Simulation summary

Task: estimate the r2SCAN+rVV10 result for tetragonal Ag5Te4 (I4/m).
Answer: density 8.14 g/cm³, energy above competing phases 60 meV/atom, cohesive energy 2.88 eV/atom and states at Fermi level 0.42 per eV per atom

Q: What does HSE06 give for BaLa3MgAlO8 (Amm2)?
A: The formation energy is -3.23 eV per atom.

Q: What does r2SCAN+rVV10 give for tetragonal ZnLiCsTe2 (I-4m2)?
A: The volume is 30.7 Å³ per atom.

Q: What does r2SCAN+rVV10 give for Ta3S2 (I4/mmm)?
A: The volume is 17.3 Å³ per atom.
Experiment gives Ta3S2 (Aem2) a volume of 18.05 Å³/atom (diffraction).